First-principles data

| Crystal | Symmetry | Case | Method | Result | expt. |
|---|---|---|---|---|---|
| theta-tantalum mononitride | P-6m2 | +4.5% uniaxial strain along [0001] | LDA | density of states within about 0.2 eV of the Fermi level 0.034 states/eV per atom; energy relative to the unstrained cell 50.66 meV/atom; uniaxial stress, positive in tension 34.12 GPa | - |
| GaCu | P3m1 | - | PBEsol | density of states within about 0.2 eV of the Fermi level 0.302 states/eV per atom; mean Fermi velocity 9.022 10⁵ m/s; Drude plasma energy (mean over directions) 8.705 eV; Drude plasma energy (in the basal plane) 9.007 eV; Drude plasma energy (along c) 8.067 eV; resistivity times mean free path, ρλ (mean over directions) 7.560 10⁻¹⁶ Ω m² | - |
| delta-Al3Ni2 | - | - | PBE | density of states within about 0.2 eV of the Fermi level 0.273 states/eV per atom | - |
| SrRh2P2 | I4/mmm | - | r2SCAN+rVV10 | density of states within about 0.2 eV of the Fermi level 0.578 states/eV per atom | - |
| rutile iridium dioxide | - | - | PBEsol | density of states within about 0.2 eV of the Fermi level 0.468 states/eV per atom; Drude plasma energy (mean over directions) 3.941 eV; Drude plasma energy (in the basal plane) 4.240 eV; Drude plasma energy (along c) 3.262 eV; resistivity times mean free path, ρλ (mean over directions) 11.90 10⁻¹⁶ Ω m²; resistivity times mean free path, ρλ (in the basal plane) 10.70 10⁻¹⁶ Ω m² | - |
| TiAg | P4/nmm | - | r2SCAN | density of states within about 0.2 eV of the Fermi level 0.548 states/eV per atom; mean Fermi velocity 4.173 10⁵ m/s; Drude plasma energy (mean over directions) 3.980 eV; Drude plasma energy (in the basal plane) 4.329 eV; Drude plasma energy (along c) 3.169 eV; resistivity times mean free path, ρλ (mean over directions) 13.65 10⁻¹⁶ Ω m² | - |
| W | Im-3m | - | PBE | density of states within about 0.2 eV of the Fermi level 0.458 states/eV per atom; mean Fermi velocity 8.263 10⁵ m/s; Drude plasma energy (mean over directions) 7.780 eV; resistivity times mean free path, ρλ (mean over directions) 7.961 10⁻¹⁶ Ω m² | plasma energy = 6.2 eV (295 K, Drude fit); W (Im-3m): product of resistivity and mean free path = 10.1 10⁻¹⁶ Ω m² (film, by Fuchs' model, Fuchs-Sondheimer fit of resistivity against thickness) |
| LiGa3 | Pm-3m | on the lattice of ScGa3 | PBEsol | density of states within about 0.2 eV of the Fermi level 0.372 states/eV per atom; mean Fermi velocity 11.86 10⁵ m/s | - |